When ZrN (Fm-3m) is measured, the volume is 11.99 Å³/atom (diffraction). When rock-salt zirconium mononitride is calculated with PBEsol, the V/N is 12 Å³ per atom.
We ran PET-MAD-S 1.6 (machine-learned potential) on trigonal AlIrAgCu (space group P3m1, #156) and found that its stiffness matrix element C44 is 48.65 GPa, its VRH Poisson's ratio is 0.300, its polycrystalline longitudinal elastic wave velocity vl is 4.604 km s⁻¹, its transverse elastic wave velocity in the polycrystal is 2.461 km s⁻¹ and its Debye characteristic temperature from elastic data is 336.1 K.
When unstrained ZnO (zinc blende, F-43m) is measured, the band gap is 3.27 eV. When zinc-blende ZnO ((111) in-plane biaxial strain of +2%) is calculated with GW (G0W0@PBE), the theoretical energy band gap is 1.7 eV.
Experiment gives Si0.5Ge0.5 (alloy, amorphous) an optical gap of 1.45 eV (film, hydrogenated a-Si,Ge:H, about 50 at.% Ge, glow discharge, Tauc plot). We ran PBEsol on hexagonal SiGe (space group P6̄m2, #187) ((101̄0) in-plane biaxial strain of -2.4%) and found that its theoretical energy band gap is 0.0 eV.
In experiments on ZnS (F-43m), the electron mass is 0.34 m_e (zincblende, average mass at zone centre). When zinc-blende ZnS (space group F-43m) is calculated with PBE, the CBM effective mass is 0.17 m₀.
When tetragonal TiTaNb₂ (space group P4mm, #99) (same cell size and shape as TiTaW₂) is calculated with PBEsol, the ab-plane ρ × λ is 4.170 10⁻¹⁶ Ω m² and the ρλ product along [001] is 5.500 10⁻¹⁶ Ω m².
We ran rigid-ion Morse (force field) on MgZn2O3 (space group P3m1) (+0.5% uniaxial strain along [0001]) and found that its total energy per atom referenced to zero strain is 0.153 meV atom⁻¹ and its σ_uniaxial (tensile > 0) is 0.865 GPa.
When trigonal CdZnSSe (space group P3m1, #156) is calculated with PET-OMAD-S (machine-learned potential), the V/N is 23 Å³ per atom.
We ran r2SCAN on YAs (space group Fm-3m) (on the lattice of ScAs) and found that its electrical resistivity at 300 K is 13 μΩ·cm.
When trigonal TiW₂ (space group P3̄m1, #164) is calculated with MACE-MPA-0 (machine-learned potential), the V/N is 16 Å³ per atom.
When graphite (carbon) (space group P6₃/mmc, #194) ((0001) in-plane biaxial strain of +2.4%) is calculated with GFN1-xTB (tight binding), the total energy per atom referenced to zero strain is 43.02 meV atom⁻¹ and the avg. in-plane stress (+ = tension) is 31.73 GPa.
As measured, AgGaSe2 (I-42d) has a highest zone-centre phonon of 254.8 cm⁻¹ (Raman scattering). We ran PET-OMAD-S (machine-learned potential) on chalcopyrite silver gallium diselenide (remark: without LO-TO splitting) and found that its maximum zone-center phonon frequency (no LO-TO splitting) is 234 cm^-1.
Measurements on CaZn2Sb2 (P-3m1) find a band gap of 0.26 eV (polycrystal, thermal gap from the Seebeck maximum). We ran r2SCAN on trigonal CaZn₂Sb₂ (space group P3̄m1, #164) (remark: doubtful: the gap is so narrow that the bands may be crossed or inverted) and found that its theoretical energy band gap is 0.1 eV.
We ran MACE-MPA-0 (machine-learned potential) on cubic InB₃N₄ (space group P4̄3m, #215) ((001) in-plane biaxial strain of +0.75%) and found that its V/N is 8 Å³ per atom.
When zinc-blende BeS (space group F-43m) (+2.4% uniaxial strain along [111]) is calculated with r2SCAN, the V/N is 15 Å³ per atom.
We ran PET-OMat-S (machine-learned potential) on SrZn2P2 (space group P-3m1) and found that its isotropic average of the lattice thermal conductivity tensor at room temperature is 6.171 W/(m·K), its in-plane (⊥ c) lattice thermal conductivity at room temperature is 6.692 W/(m·K), its κL along the c axis at room temperature is 5.130 W/(m·K) and its average κL at room temperature (isotopically pure) is 6.425 W/(m·K).
When tetragonal Sc₂InN₃ (space group I4/mmm, #139) (ε_biax = +1.5% in the (001) plane, all other strains zero) is calculated with PBE0, the theoretical direct band gap is 2.368 eV.
In the lab, GaAs (F-43m) shows a band gap of 1.42 eV (zincblende, 298 K). When zinc-blende gallium(III) arsenide (space group F4̄3m, #216) is calculated with HSE06@PBE, the theoretical direct band gap is 1.263 eV.
We ran r2SCAN on trigonal TaNbSi (space group P3m1, #156) and found that its electrical resistivity at 300 K is 21 μΩ·cm.
We ran PBE on MoGeSi (space group P4/nmm) and found that its DOS within ~0.2 eV of EF is 0.127 states/eV per atom.
When CsCl-type PdCu (under uniaxial strain of -2% in the [110] direction) is calculated with MACE-MPA-0 (machine-learned potential), the total energy per atom referenced to zero strain is 1.447 meV atom⁻¹ and the σ_uniaxial (tensile > 0) is -1.512 GPa.
We ran revPBE on Hf3TiN4 (space group Pm-3m) (remark: doubtful: it includes the strain energy of another functional's geometry) and found that its ΔEf is -1.7 eV per atom.
When trigonal In₂AlP₂Sb (space group P3m1, #156) is calculated with PBEsol, the lowest q = 0 optical phonon frequency ν_opt (minus sign if imaginary) is 34.97 cm^-1.
Experiment gives SiO2 (P41212) at ambient pressure a volume of 14.27 Å³/atom (296 K, diffraction). When α-cristobalite silicon dioxide (space group P4₁2₁2, #92) (under an applied pressure of 6 GPa) is calculated with non-SCC DFTB (tight binding), the V/N is 10 Å³ per atom.